First-principles data

- MgCoSiO4 (Pnma): r²SCAN+U maximum on-site magnetic moment 2.62 μ_B, spontaneous magnetization 0.00 T, energy gain of the FM state over the most stable alternative spin configuration -11 meV per magnetic atom
- NaFe4Sb12 (Im-3), double counting: fixed, bands: r2scan, kelvin: 600: r²SCAN+DMFT at 600 K with a fixed double counting, paramagnetic DMFT gap in the paramagnetic phase 0.0 eV, maximum persistent local moment μ_loc (one Cartesian component, paramagnetic DMFT) 0.78 μ_B, highest DMFT-calculated instantaneous local moment along the quantization axis 1.76 μ_B [measured: NaFe4Sb12 (Im-3): band gap = 0 eV (a metal, no gap)]
- SrZnNiO3 (Pmc21): r²SCAN+U spontaneous magnetization 0.00 T, energy gain of the FM state over the most stable alternative spin configuration -76 meV per magnetic atom
- La2GaP (Cmcm): r²SCANh computed E_g 0.00 eV
- HgMnS2 (R3m): r²SCAN shear elastic modulus 16 GPa, Young's modulus (Y) 43 GPa
- B6P (Cmce): r²SCAN magnetization M 0.00 Bohr magnetons per atom
- Hf2MoO7 (P21/c): r²SCAN+rVV10 cell volume per atom 12.0 A^3/atom
- CaCu2O3 (Pmmn): r²SCAN ΔH_f -1.57 eV atom⁻¹
- TlGeSe3 (Cc): r²SCAN+rVV10 ΔH_f -0.36 eV atom⁻¹
- CuMoO3 (P-1): r²SCAN cell volume per atom 12.8 A^3/atom
- Lu3RhO6 (R-3): HSE06 with spin-orbit coupling HSE06+SOC band gap 3.89 eV, spin splitting at the top of the valence band with the HSE06 hybrid functional 0.000 meV, linear spin-splitting coefficient at the valence band maximum (HSE06) 0.00 eV Å, Rashba contribution to the spin texture at the valence band edge (HSE06) 0.00 %, HSE06 spin splitting at the conduction band minimum 0.000 meV, CBM k-linear spin-splitting strength (HSE06+SOC) 0.00 eV Å
- Zn2GeN2 (P3m1): r²SCAN ΔH_f 0.12 eV atom⁻¹
- Li2AuBi (Pnma): r²SCAN+D4 ΔH_f -0.49 eV atom⁻¹
- Pd8Sb (I4/mmm): r²SCAN cell volume per atom 15.4 A^3/atom
- MnGeO4 (I41md): r²SCAN shear elastic modulus 140 GPa, Young's modulus (Y) 355 GPa
- Mg2CoSe3 (Pmmn): r²SCAN+rVV10 cell volume per atom 20.0 A^3/atom
- Cr2Mn3H5 (C2/m), (010) slab: r²SCAN surface energy σ 1.39 J m⁻²
- Sc3RuC4 (Immm), (112) surface: r²SCAN work function φ 3.50 eV
- Co4Pd12S7 (I-43m): r²SCAN ΔH_f -0.27 eV atom⁻¹
- O'3-NaNiO2 (C2/m): r²SCAN+U D_calc 4.80 g/cc, E_compound − E_competing phases -28 meV/atom [measured: density = 4.72 g/cm³ (monoclinic low-temperature form)]
- Cs2Pt4Zn3 (Ibam): HSE computed E_g 0.00 eV
- ZrNiCu2 (Pnma): r²SCAN ΔH_f -0.14 eV atom⁻¹
- Nb8Si (P4/mmm): r²SCAN magnetization M 0.00 Bohr magnetons per atom
- GeSi2Te5 (P-1): r²SCAN+rVV10 cell volume per atom 33.5 A^3/atom